When rocksalt AlAs is calculated with PBEsol+D3(BJ), the V/N is 17.5 Å³/atom. Measurements on AlAs (F-43m) find a volume of 22.67 Å³/atom (diffraction).

We ran PET-OMat-S (machine-learned potential) on IrScSi3 [I4mm, No. 107] and found that its V/N is 16.4 Å³/atom.

When zincblende CZr [F-43m, No. 216] is calculated with MS2, the V/N is 16.3 Å³/atom. As measured, CZr (Fm-3m) has a volume of 12.98 Å³/atom (298 K, diffraction).

We ran GGA-PBE on HfN2Ta [Pmmn, No. 59] and found that its V/N is 11.2 Å³/atom.

We ran GGA-PBE on wurtzite CSn and found that its V/N is 16.4 Å³/atom.

We ran MACE-MPA-0 (machine-learned potential) on Pb2MgSSe2 [Immm] (+1% biaxial strain in the (010) plane) and found that its V/N is 26.8 Å³/atom.

We ran GGA-PBE on Li6WO6 [R-3] and found that its V/N is 10.0 Å³/atom.

When AsIn3P2 [Imm2, No. 44] is calculated with PET-OMat-S (machine-learned potential), the V/N is 27.5 Å³/atom.

We ran GGA-PBEsol on ordered Na0.5Li0.5Mn2S4 [F-43m, No. 216] (ε_biax = -1% in the (110) plane) and found that its V/N is 17.2 Å³/atom.

We ran PET-OMAD-S+D3(BJ) (machine-learned potential) on N3Sc2Y [P-3m1, No. 164] (uniaxial strain ε = +1.6% along [1-100]) and found that its V/N is 12.0 Å³/atom.

When fcc Au is calculated with r²SCAN, the V/N is 17.6 Å³/atom. Experimentally, it has a volume of 16.88 Å³/atom (293 K, diffraction).

When FeNi2 [I4/mmm] is calculated with SevenNet-l3i5 (machine-learned potential), the V/N is 11.4 Å³/atom.

When TaPtGe [P4/nmm] is calculated with r2SCAN+rVV10, the V/N is 16.9 Å³/atom.

We ran PET-MAD-S 1.6 (machine-learned potential) on Mg5In2 [C2/m] (+2% biaxial strain in the (100) plane) (remark: doubtful) and found that its V/N is 23.4 Å³/atom.

When Ge2Si3 [R-3m] (+3% biaxial strain in the (11-20) plane) is calculated with GFN1-xTB (tight binding), the V/N is 23.8 Å³/atom.

We ran rev-vdW-DF2 on CdSnTe2 [P4/nmm, No. 129] (pressurized to 4 GPa) and found that its V/N is 28.0 Å³/atom.

We ran GGA-PBEsol on Na4O8SSe [F222, No. 22] (uniaxial strain ε = -1.2% along [100]) and found that its V/N is 13.3 Å³/atom.

We ran PET-OMat-S+D3(BJ) (machine-learned potential) on ordered ZrGe0.5Si0.5O4 [I-4, No. 82] (ε_biax = -2% in the (100) plane) and found that its V/N is 10.0 Å³/atom.

When Ga3AlN4 [Pm] (-1.5% biaxial strain in the (001) plane) is calculated with PET-MAD-S 1.6 (machine-learned potential), the V/N is 10.9 Å³/atom.

When AgAu2Sb [Amm2, No. 38] is calculated with GGA-PBEsol, the V/N is 18.9 Å³/atom.

When S3Se2SnZn4 [R3m, No. 160] is calculated with GGA-PBE, the V/N is 24.4 Å³/atom.

When ordered Hf0.25Zr0.75O2 [Pmmm, No. 47] is calculated with GGA-PBE, the V/N is 11.1 Å³/atom.

We ran PET-MAD-S 1.6 (machine-learned potential) on PtSi2Ti [P2_1/m, No. 11] (remark: doubtful: it relaxed to a cell whose proportions differ from the given one's by over 8%) and found that its V/N is 16.2 Å³/atom.

When CoHfSi [F-43m, No. 216] is calculated with r²SCAN, the V/N is 15.8 Å³/atom.